First-principles data

At the r2SCAN meta-GGA level, Sc$_3$HfIr$_8$ (space group R3m) shows a mean atomic volume of 17 Å³ per atom.
At the r2SCAN meta-GGA level, ordered W$_{0.5}$Mo$_{0.5}$S$_3$ (space group Cmmm) (remark: doubtful: it includes the strain energy of another functional's geometry) shows a ΔE$_f$ of -0.1 eV/atom.
At the TPSS level, Fe$_3$Ni$_5$ (space group Pmm2) shows a density of states within about 0.2 eV of the Fermi energy of 0.952 states/eV per atom, a DOS spin polarization near E$_F$ of -64.94 % and a largest on-site spin moment of 2.721 Bohr magnetons.
At the GGA-PBEsol level, HfNF (space group F$\bar{4}$3m) shows a VRH shear modulus G of 83.56 GPa, a Young's modulus (Voigt–Reuss–Hill average) of 223.1 GPa, an elastic stiffness coefficient c$_{11}$ of 465.6 GPa, an elastic stiffness coefficient c$_{12}$ of 104.4 GPa and an elastic stiffness coefficient c$_{44}$ of 46.96 GPa.
According to DFT-LDA, MgZnO2 (space group P3m1) (+1% biaxial strain in the (11-20) plane) has an E$_{strained}$ − E$_{unstrained}$ of 1.114 meV/atom and a mean in-plane stress (negative in compression) of 1.593 GPa.
At the DFT-LDA level, ordered InP$_{0.5}$Sb$_{0.5}$ (space group P3m1) (external pressure of 3 GPa) shows a length of lattice vector a of 4.255 Å, a lattice parameter c of 7.060 Å, a theoretical density of 5.735 g/cm^3 and a mean nearest-neighbour distance of 2.561 Å.
According to EAM (force field), Ta (space group Im$\bar{3}$m) has a VRH shear modulus G of 68.18 GPa, a Young's modulus (Voigt–Reuss–Hill average) of 182.9 GPa, an elastic stiffness coefficient c$_{11}$ of 261.0 GPa, an elastic stiffness coefficient c$_{12}$ of 158.1 GPa, an elastic stiffness coefficient c$_{44}$ of 82.33 GPa and a ν$_H$ of 0.342. As measured, it has a shear modulus of 69.2 GPa (bcc, polycrystal, 298 K), a Young's modulus of 180 GPa (bcc), a C11 of 260.23 GPa (cubic, single crystal, 298 K), a C12 of 161 GPa (single crystal, 300 K), a C44 of 83 GPa (single crystal) and a Poisson's ratio of 0.35 (annealed).
At the PET-OMat-S (machine-learned potential) level, MgCl$_2$ (space group P6$_3$/mmc) shows a mean atomic volume of 27 Å³ per atom. Measurements on MgCl2 (P-3m1) find a volume of 22.68 Å³/atom (diffraction).